Q: What does LAK give for tetragonal AGSe (space group P-4m2)?
A: The atomic volume is 26.3 A^3/atom.
As measured, AgGaSe2 (I-42d) has a volume of 24.26 Å³/atom (diffraction).

Q: What does HSE give for tetragonal BaHgAsH (space group P4/nmm) (remark: doubtful: it relaxed to a cell whose proportions differ from the given one's by over 8%)?
A: The atomic volume is 23.1 A^3/atom.

Task: estimate the GFN1-xTB (tight binding) result for rhombohedral ordered Si₀.₅Ge₀.₂₅Sn₀.₂₅ (space group R3m) (at 4 GPa).
Answer: atomic volume 23.4 A^3/atom

Q: What does GGA-PBEsol give for BePbPAs (space group I212121)?
A: The atomic volume is 21.7 A^3/atom.

Q: What does r2SCAN+rVV10 give for triclinic Ca₄SnN₄ (space group P-1)?
A: The atomic volume is 16.5 A^3/atom.

Q: What does r2SCAN+rVV10 give for α-arsenic (-1% uniaxial strain along [11-20])?
A: The atomic volume is 21.8 A^3/atom.
When unstrained As (R-3m) is measured, the volume is 21.53 Å³/atom (diffraction).

Q: What does WC give for monoclinic K₃BAs₂ (space group C2/c)?
A: The atomic volume is 30.2 A^3/atom.

Q: What does r²SCAN give for trigonal Bi₃Sb₂Te (space group P-3m1)?
A: The atomic volume is 32.6 A^3/atom.

Q: What does rVV10 give for monoclinic TeSe₃O₈ (space group Pm)?
A: The atomic volume is 14.9 A^3/atom.

Task: estimate the r2SCAN+rVV10 result for tetragonal La₂Zr₂O₅Te₂ (space group I4/mmm) (at 3 GPa).
Answer: atomic volume 19.7 A^3/atom

Q: What does HSE12 give for HfIr3 (space group Pm-3m) (at 2 GPa)?
A: The atomic volume is 15.0 A^3/atom.
Measurements on HfIr3 (Pm-3m) at ambient pressure find a volume of 15.13 Å³/atom (diffraction).

Q: What does GFN1-xTB (tight binding) give for trigonal ordered Sn₀.₂₅Si₀.₂₅Ge₀.₅ (space group P3m1)?
A: The atomic volume is 25.5 A^3/atom.

Task: estimate the PET-OMat-S (machine-learned potential) result for tetragonal Au₃SnSb₂ (space group I4/mmm).
Answer: atomic volume 24.1 A^3/atom

Q: What does r2SCAN-L give for tetragonal YPd₃Ga₄ (space group P4/mmm)?
A: The atomic volume is 18.3 A^3/atom.

Task: estimate the r²SCAN result for CaHOF (space group Pmn21).
Answer: atomic volume 12.1 A^3/atom

Q: What does GGA-PBEsol give for Zn5S4Se (space group R3m)?
A: The atomic volume is 19.8 A^3/atom.